Calculated properties

According to LDA, MgMn2Cl6 (space group #12) (remark: not the ground state; doubtful) has an electron effective mass m* of 1.86 m_e.

At the vdW-DF2 level, PbSn2Te3 (space group #164) shows a calculated band-gap energy of 0.68 eV.

At the rSCAN level, YScAu2Si2 (space group #156) shows an electronic DOS in a window of about ±0.2 eV centered on the Fermi energy of 0.447 states/eV per atom.

According to r²SCAN, paraelectric BaAl2O4 has a calculated band-gap energy of 4.53 eV. As measured, BaAl2O4 (P63) has an optical gap of 6.5 eV (roughly, at 10 K, by ultraviolet excitation spectroscopy, on a powder).

At the r2SCANh level, Ag2Mo2O7 (space group P-1) (+2% biaxial strain in the (100) plane, other dimensions held) shows a calculated minimum direct band gap of 3.299 eV. In the lab, unstrained Ag2Mo2O7 (P-1) shows a smallest direct gap of 2.71 eV (diffuse reflectance).

At the PET-OMat-S (machine-learned potential) level, Cs2NiF5 (space group #123) shows a bulk modulus of 23 GPa.

At the r2SCAN+rVV10 level, C12H24N2S2 (space group #2) (under 4.5 GPa) shows a volume of 7.1 Å3/atom.

According to LDA, ScGeSbSe4 (space group #160) has a volume of 23.3 Å3/atom.

According to PBEsol, Sc4TiCd5 (space group #123) (under biaxial strain of -0.5% in the (110) plane) has a volume of 20.4 Å3/atom.

According to LDA, VCrIr6 (space group #123) has an electronic DOS in a window of about ±0.2 eV centered on the Fermi energy of 0.728 states/eV per atom, a spin polarization near the Fermi level of 36.93 %, a maximum spin magnetic moment on a single atom of 1.255 μB, a magnetocrystalline anisotropy energy (positive for an easy axis) of -0.091 meV/atom, a uniaxial magnetocrystalline anisotropy constant Ku (positive for easy axis) of -1.094 MJ/m³ and an orbital magnetic moment of the most magnetic element of 0.019 μB.

According to HSE06, tetragonal Zn3P2 (under 15 GPa) has a calculated minimum direct band gap of 1.087 eV. In experiments on Zn3P2 (tetragonal, P42/nmc) at ambient pressure, the band gap is 1.5 eV (direct).

According to r²SCAN, Y3GaSe2 (space group #71) has a longest Se–neighbour distance in the first coordination sphere of 2.936 Å.

According to LDA, Mn2RuAuSb2 (space group #115) (+3% [110] uniaxial strain, lateral dimensions fixed) has a net magnetic moment μ of 1.18 μB per atom.

At the SevenNet-0 (machine-learned potential) level, MgTi3Ir4 (space group #166) (remark: doubtful: the cell is unstable against strain in DFT) shows a Voigt–Reuss–Hill shear modulus of 34.15 GPa, a polycrystalline Young's modulus (Hill) of 96.00 GPa, an elastic constant C11 of 259.8 GPa, an elastic constant C12 of 166.4 GPa, an elastic constant C13 of 125.8 GPa and an elastic constant C33 of 199.5 GPa.

At the HSE12s level, TaCoNiPt (space group #216) shows a calculated band-gap energy of 0.00 eV.

At the LDA level, Cs2PdSe2 (space group #71) shows a calculated band-gap energy of 0.74 eV.

At the r²SCAN level, TiNi5Cu2 (space group I4/mmm) (-0.8% biaxial strain in the (001) plane) shows a volume of 11.1 Å3/atom.

According to MACE-MPA-0 (machine-learned potential), Co2NiGa3 (space group P4/mmm) (-1% biaxial strain in the (001) plane) (remark: doubtful: it relaxed to a cell whose proportions differ from the given one's by over 8%) has a strain energy per atom of 1.112 meV/atom and an average in-plane stress (tensile positive) of -1.419 GPa.

According to PBEsol, Cd2SiGeP3Bi (space group #1) has a hole effective mass (harmonic mean over directions) of 0.129 m_e.

According to r2SCAN+rVV10, SnZnSeTe (space group #11) has a hole effective mass (harmonic mean over directions) of 0.474 m_e.

According to PET-MAD-S 1.6 (machine-learned potential), Mo3Ru3AgAl (space group #25) has an enthalpy of formation of 0.16 eV per atom.

According to rigid-ion Morse (force field), Sr4BaO5 (space group I4/m) (remark: without LO-TO splitting) has a highest-frequency Γ mode without LO–TO splitting of 422 cm^-1.

At the PBEsol level, brannerite-type ZnV2O6 (space group C2/m) shows an average distance from the Zn site to its 6 nearest neighbors of 2.125 Å.

According to PET-OMat-S (machine-learned potential), Ti5TaPt6 (space group #65) has an enthalpy of formation of -0.86 eV per atom.

According to SevenNet-l3i5 (machine-learned potential), MgCrRh4Ga2 (space group P4/mmm) has an enthalpy of formation of -0.54 eV per atom.

At the rev-vdW-DF2 level, Ca2MnI6 (space group #162) (under 0.5 GPa) shows a volume of 36.6 Å3/atom.

According to HSE06, Ir8Li3CuGe4 (space group #139) has an electronic DOS in a window of about ±0.4 eV centered on the Fermi energy of 0.199 states/eV per atom.

According to PBEsol, InGa2Sc3N6 (space group #38) (under biaxial strain of +1% in the (001) plane) has an electron effective mass m* of 0.09 m_e.

At the SOGGA level, C6H11I3N2O (space group P21/c) shows a calculated minimum direct band gap of 2.128 eV.

At the r²SCAN level, Mo2CoPtAl8 (space group R3) (-4.5% biaxial strain in the (10-10) plane, other dimensions held) (remark: doubtful) shows a strain energy per atom of 78.52 meV/atom.

According to PET-OMat-S (machine-learned potential), Pt3Ni7 (space group #38) has a min. optical phonon freq. at Γ (imag. as negative) of 80.85 cm^-1.

According to PBEsol, Ti2Mo5 (space group I4/mmm) has a bulk modulus of 221 GPa.